Computed values

DFT (PBEsol) predicts that ordered Ca2AsCl0.5Br0.5 in #10 has a transverse speed of sound in a polycrystal of 2.500 km/s and an elastic Debye temperature of 277.0 K. AM05 predicts that CsNa2F3 (cesium sodium fluoride) in #71 has a volume of 17.9 Å³/atom. MACE-MPA-0 (machine-learned potential) gives LiGeP2 in #122 (remark: doubtful: the cell is unstable against strain in DFT) a shear modulus (Hill average) of 15.22 GPa, a Young's modulus (Hill average) of 41.33 GPa, an elastic constant C11 of 71.03 GPa, an elastic constant C12 of 40.40 GPa, an elastic constant C13 of 42.03 GPa and an elastic constant C33 of 51.40 GPa. rSCAN predicts that Pt2B (platinum boride) in #225 has a density of states within about 0.2 eV of the Fermi level of 0.236 states/eV per atom and a mean Fermi velocity of 11.71 10⁵ m/s. DFT (PBEsol) gives InGa2N2As in P3m1 (remark: without LO-TO splitting) a top optical phonon of 624 cm-1. In the lab, NbKO3 (Amm2) shows an electronic permittivity of 4.69 and a refractive index of 2.21 (single crystal). In the lab, NbKO3 (orthorhombic, Amm2) shows a size of the birefringence of 0.1789 (single crystal, at 532 nm). DFT (r2SCAN) predicts that rhombohedral perovskite NbKO3 has a lowest optical phonon at the zone centre (negative if imaginary) of 185.2 cm⁻¹, a mean electronic relative permittivity of 4.875, a long-wavelength refractive index (mean over directions) of 2.208 and a birefringence (extraordinary less ordinary index) of -0.098. As measured, ZnGeAs2 (chalcopyrite, I-42d) at ambient pressure has a = 5.672, c = 11.153 Å (298 K) and a density of 5.32 g/cm³. DFT (r2SCAN) predicts that chalcopyrite ZnGeAs2 in I-42d (at 2 GPa) has a lattice constant a of 5.622 Å, a lattice constant c of 11.10 Å, a density of 5.449 g/cm³ and a mean distance to the nearest neighbour of 2.423 Å. AM05 gives NbAsP in #12 a volume of 16.8 Å³/atom. DFT (PBEsol) predicts that Au3TaTe4 in P-43m has an energy of formation of -0.17 eV/atom. PBEsol+SOC gives alpha-Sr2VO4 in I4/mmm a density of states within about 0.2 eV of the Fermi level of 0.320 states/eV per atom, a largest spin moment on one atom of 0.746 μB and a largest orbital moment on one atom, in size of 0.022 μB. PET-OMat-S (machine-learned potential) gives InAl2Co3Ir3Sc3 in #44 a bulk modulus of 163 GPa. DFT (r2SCAN) predicts that AsNO in #9 has a volume of 14.9 Å³/atom. GAM gives NaSrAt3 in P63/mmc (at 3 GPa) a lowest optical phonon at the zone centre (negative if imaginary) of -58.06 cm⁻¹, a mean electronic relative permittivity of 4.135, a long-wavelength refractive index (mean over directions) of 2.034 and a birefringence (extraordinary less ordinary index) of -0.094. hybrid DFT (HSE06) predicts that NiCdC2O6 in #148 (+1% (0001) biaxial strain) has a largest spin moment on one atom of 1.781 μB, an energy relative to the unstrained cell of 1.532 meV/atom and a mean in-plane stress, positive in tension of 2.382 GPa. SevenNet-0 (machine-learned potential) gives Cs2LiCdF6 in I4/mmm a volume of 17.7 Å³/atom. PET-OMAD-S (machine-learned potential) gives Y2ZnAl3 in P3m1 an energy of formation of -0.50 eV/atom. DFT (PBEsol) predicts that Sn3NO4F3 in #146 has a mean electron mass of 1.89 m_e. DFT (PBEsol) predicts that BaMoF6 (barium molybdenum fluoride) in #166 (remark: doubtful: the cell is unstable against strain in DFT) has an elastic constant C11 of 76.98 GPa, an elastic constant C12 of 56.18 GPa, an elastic constant C13 of 33.75 GPa, an elastic constant C33 of 96.39 GPa and an elastic constant C44 of -11.94 GPa. DFT (PBEsol) predicts that RhNaSSe in #160 has a lowest optical phonon at the zone centre (negative if imaginary) of 116.2 cm⁻¹. SevenNet-l3i5 (machine-learned potential) predicts that BeHgMg2S4 (beryllium mercury magnesium sulfide) in #160 has an energy of formation of -0.91 eV/atom. In experiments on unstrained CoPt3 (Pm-3m), the volume is 14.06 Å³/atom (diffraction). HSE12s predicts that CoPt3 in C2/m (+2.4% biaxial strain in the (001) plane) has a volume of 15.2 Å³/atom. DFT-LDA gives ZnCd5Te3SSe2 in #8 (remark: doubtful: the gap is so narrow that the bands may be inverted) a mean electron mass of 0.04 m_e. WC gives NaCl-type BAs a density of states within about 0.2 eV of the Fermi level of 0.385 states/eV per atom and a mean Fermi velocity of 12.49 10⁵ m/s. DFT (PBEsol) predicts that CsTlI2 (cesium thallium iodide) in #160 (remark: without LO-TO splitting) has a top optical phonon of 70 cm-1.